DFT results

With MACE-MPA-0 (machine-learned potential), we obtain for Y₂EuO₄I [P4/mmm, no. 123] a volume per atom of 18.7 A^3/atom.
Calculations on BaPt2Cd2 [I4/mmm] (at 3 GPa) with r²SCAN yield a volume per atom of 23.0 A^3/atom.
With HSE06, we obtain for AgTaZr [P4/nmm, no. 129] a volume per atom of 19.3 A^3/atom.
Calculations on MgHfN2 [I41/amd] (+2.4% uniaxial strain along [100]) with PET-OMat-S (machine-learned potential) yield a volume per atom of 11.4 A^3/atom.
With WC, we obtain for PdCoP [P4/nmm, no. 129] a volume per atom of 12.3 A^3/atom.
Calculations on KRbCa2AsSb [P4mm] with LDA yield a volume per atom of 34.7 A^3/atom.
Calculations on ZrP₂O₆F₂ [P-3m1, no. 164] with r2SCAN+D3(BJ) yield a volume per atom of 13.6 A^3/atom.
Experiment gives Ac2O3 (P-3m1) a volume of 18.16 Å³/atom (diffraction). With HSE06, we obtain for Ac₂O₃ [P-3m1, no. 164] a volume per atom of 18.2 A^3/atom.
With SevenNet-0 (machine-learned potential), we obtain for ZrCuGa [P-6m2] (remark: doubtful: it relaxed to a cell whose proportions differ from the given one's by over 8%) a volume per atom of 16.7 A^3/atom.
With PBEsol, we obtain for Pb₂H₂O₂ClBr [P3m1, no. 156] a volume per atom of 19.0 A^3/atom.
Calculations on Cu2MgGeSe4 [I-4] with B1WC yield a volume per atom of 22.2 A^3/atom.
Calculations on HfSn2S4Se2 [Cm] with PET-OMAD-S+D3(BJ) (machine-learned potential) yield a volume per atom of 21.9 A^3/atom.